DFT results

Task: estimate the PBEsol result for LaLuNb2O8 in C2.
Answer: mean electron effective mass 1.41 m_e

Q: What does PBE+D3(BJ) give for SnMoS4 in P-6m2 (uniaxial [0001] strain of +4.5%, laterally clamped) (remark: without LO-TO splitting)?
A: The highest zone-center phonon frequency is 426 cm-1.

Q: What does PBEsol give for Pb2MgSe2Te in P-3m1 (uniaxial [0001] strain of +2.4%)?
A: The mean transverse strain is -0.822 %.

Q: What does LAK give for CdSb in Pbca?
A: The volume is 32.0 Å³/atom.
Experiment gives it a volume of 28.46 Å³/atom (diffraction).

Q: What does optB88-vdW give for silicon(IV) oxide (SiO2) in Pna21 (remark: doubtful)?
A: The hole mass (harmonic mean over directions) is 2.342 m_e.

Task: estimate the PBE result for dihafnium sulfide (Hf2S) in P63/mmc (-0.8% (0001) biaxial strain).
Answer: density of states within about 0.2 eV of the Fermi level 0.432 states/eV per atom, energy relative to the unstrained cell 1.879 meV/atom and mean in-plane stress, positive in tension -1.851 GPa

Task: estimate the SevenNet-0 (machine-learned potential) result for zincblende Si0.5Ge0.5 (-0.75% (001) biaxial strain).
Answer: volume 21.8 Å³/atom

Task: estimate the SCAN result for MnFePt6 in P4/mmm (-1.6% biaxial strain in the (100) plane).
Answer: computed band gap 0.00 eV

Q: What does LDA give for NaPF4 in R-3m (remark: without LO-TO splitting)?
A: The highest zone-center phonon frequency is 459 cm-1.

Q: What does PBEsol give for Li2TaNbO6 in R-3 (-2.4% uniaxial strain along [0001])?
A: The mean electron effective mass is 0.61 m_e.

Task: estimate the LDA result for TiTa in Cmmm.
Answer: density of states at the Fermi level 1.866 states/eV per atom and mean Fermi velocity 3.447 10⁵ m/s

Task: estimate the PBE+D3 result for ordered In0.5GaAl0.5O3 in R3 ((0001) in-plane biaxial strain of -4.5%, no out-of-plane cell relaxation) (remark: doubtful).
Answer: hole mass (harmonic mean over directions) 2.550 m_e

Task: estimate the PBEsol result for zincblende gallium mononitride in F-43m (+0.8% (001) biaxial strain).
Answer: density 6.074 g/cm³, mean distance to the nearest neighbour 1.952 Å, shortest distance from Ga to its first shell of neighbours 1.952 Å, longest distance from Ga to its first shell of neighbours 1.952 Å and strain normal to the (001) plane -0.881 %
Experiment gives unstrained GaN (zincblende, F-43m) a density of 6.095 g/cm³.

Task: estimate the PET-OMat-S+D3(BJ) (machine-learned potential) result for W2S3Te in Imm2 (+1% uniaxial strain along [100]).
Answer: volume 19.6 Å³/atom

Task: estimate the MS2 result for Mg3Pt3As4 in P-43m.
Answer: density of states within about 0.2 eV of the Fermi level 0.501 states/eV per atom

Task: estimate the PBE result for Nd22MnOs7 in Fm-3m.
Answer: formation energy 0.05 eV/atom

Q: What does PET-OMat-S (machine-learned potential) give for ZrSi3O8 in C2/m?
A: The volume is 9.2 Å³/atom.

Task: estimate the WC result for KZnSb in P63mc (on the lattice of KSnSb).
Answer: computed band gap 0.00 eV

Q: What does LDA give for MgSnGe2Sb4 in Cm (uniaxial [010] strain of +3%, laterally clamped)?
A: The density of states within about 0.2 eV of the Fermi level is 0.409 states/eV per atom and the uniaxial stress, positive in tension is 2.750 GPa.

Q: What does r2SCAN give for MnFe3 in R-3m?
A: The density of states within about 0.2 eV of the Fermi level is 0.749 states/eV per atom, the mean Fermi velocity is 3.290 10⁵ m/s, the spin polarisation near the Fermi level is 40.56 % and the largest spin moment on one atom is 2.364 μB.

Q: What does GFN1-xTB (tight binding) give for AlB5P6 in P-62m (at 4 GPa)?
A: The computed band gap is 0.21 eV.

Q: What does PET-OMat-S (machine-learned potential) give for TaVN2 in Amm2 (+1.6% (001) biaxial strain)?
A: The volume is 10.1 Å³/atom.

Task: estimate the PBE result for CaZrO2S in P4/mmm.
Answer: elastic constant C33 158.4 GPa, elastic constant C44 33.83 GPa, Poisson's ratio (Hill average) 0.267, longitudinal speed of sound in a polycrystal 7.258 km/s, transverse speed of sound in a polycrystal 4.093 km/s and elastic Debye temperature 521.0 K

Task: estimate the PBE result for B3As2Sb in Imm2 (ordered, space group Cm).
Answer: energy relative to the Imm2 order 0.001 meV/atom